Simulation summary

Ba2LaRuO6 (space group P-1), +2% uniaxial strain along [100] | LAK | volume 16.2 Å3/atom; vs experimental value: unstrained Ba2LaRuO6 (P-1): volume 15.59 Å³/atom (diffraction)